Calculated properties

tetragonal Mg2Zn3S4Se (space group I-4m2), P-on-S substitution (next to 4 Zn), 1 in 12 / r2SCAN / a-axis length: 3.945 Å / lattice constant c: 27.59 Å / mean dopant–neighbour distance over the 4 closest atoms: 2.349 Å / volumetric strain based on volume per atom: 0.379 %
hexagonal CsMo3S3 (space group P6_3/m), Ru-on-Mo substitution, 1 in 12 / PET-OMat-S+D3(BJ) (machine-learned potential) / substitution energy: 0.83 eV
monoclinic WMo4Se10 (space group Cm), isolated sheet, 2 layers / rVV10 (remark: doubtful) / electron affinity χ: 4.09 eV
rhombohedral LiSbF6 (lithium antimony hexafluoride) (space group R-3) / r2SCAN (remark: doubtful) / a-axis length: 5.086 Å; vs expt.: a = 5.18, c = 13.6 Å (single crystal, single-crystal XRD)
triclinic Pb2CdS2Se (space group P1) / r²SCAN+rVV10 / formation energy per atom: -0.70 eV atom⁻¹
Pd2NiF8 (space group C2/m), (100) surface, 4.5 Å film / WC (remark: not the ground state) / density of states N(E) averaged over approximately E_F ± 0.2 eV: 0.892 states/eV per atom / spin polarisation near the Fermi level: -41.54 % / max. atomic spin moment m_s: 0.971 μ_B
VNi2Al (space group Fm-3m) / GAM / density of states N(E) averaged over approximately E_F ± 0.4 eV: 1.152 states/eV per atom
trigonal Ti3SiCN (space group P-3m1), neutral N vacancy defect, 48-atom cell, from the pure elements / HSE06 (remark: doubtful: it includes the strain energy of another functional's geometry) / E_form: 3.40 eV
BaCo2N2 (space group I4/mcm), C substituting for N, 1 in 12 / HSE06 / substitution energy: 0.89 eV
tetragonal CdHgS2 (space group I-42d), Zn-on-Cd substitution, 1 in 8 / r²SCAN+SOC (remark: doubtful: it includes the strain energy of another functional's geometry) / substitution energy: -0.26 eV
rhombohedral TiAu3Zn3(10-11) (space group R-3), 11.0 Å film / LDA / density of states N(E) averaged over approximately E_F ± 0.2 eV: 0.517 states/eV per atom / max. atomic spin moment m_s: 0.001 μ_B
monoclinic Rb2Ti6O13 (rubidium hexatitanate) (space group C2/m) / HSE06 / a-axis length: 15.98 Å / cell length b: 3.800 Å / lattice constant c: 9.100 Å